Heusler Ni2MnSb (Fm-3m): theory against experiment

Volume. Calculations give 13.64 Å³/atom with rSCAN, 13.92 Å³/atom with SevenNet-l3i5 (machine-learned potential), 13.93 Å³/atom with DFT-PBE, 13.29 Å³/atom with DFT-PBEsol, 13.7 Å³/atom with DFT-r2SCAN, 12.85 Å³/atom with DFT (LDA), 13.34 Å³/atom with WC, 13.83 Å³/atom with SevenNet-0 (machine-learned potential), 13.85 Å³/atom with PET-OMat-S (machine-learned potential), 14.63 Å³/atom with RPBE, 13.24 Å³/atom with AM05, 13.9 Å³/atom with DFT-HSE06, 14.11 Å³/atom with MACE-MPA-0 (machine-learned potential) and 13.4 Å³/atom with OFR2. Measurements give 13.50 Å³/atom (diffraction).

Net moment. Calculations give 0.964 μB/atom with DFT-PBEsol, 0.99 μB/atom with DFT-PBE, 1.063 μB/atom with RPBE, 0.98 μB/atom with AM05, 0.976 μB/atom with WC, 1.078 μB/atom with r2SCAN+SOC, 1.053 μB/atom with r2SCAN+rVV10, 1.073 μB/atom with rSCAN, 1.018 μB/atom with MS2, 1.024 μB/atom with PW91, 1.079 μB/atom with DFT-r2SCAN, 1.137 μB/atom with DFT-HSE06, 0.961 μB/atom with DFT (LDA) and 0.95 μB/atom with PBE+D2. In the lab it is 0.825 μB (saturation moment per atom), 0.8175 μB (saturation moment per atom, low-temperature magnetization) and 0.88 μB (saturation moment per atom, L21, spontaneous magnetisation at 4.2 or 5 K).

Lattice constant a. Calculations give 6.065 Å with DFT-PBE, 5.969 Å with DFT-PBEsol, 6.028 Å with DFT-r2SCAN and 5.9 Å with DFT (LDA). Experiment gives 6.004 Å (L21, 298 K), 6.013 Å (Cu2AlMn type (L21)), 6.027 Å (L2_1 Heusler austenite) and 6.001 Å.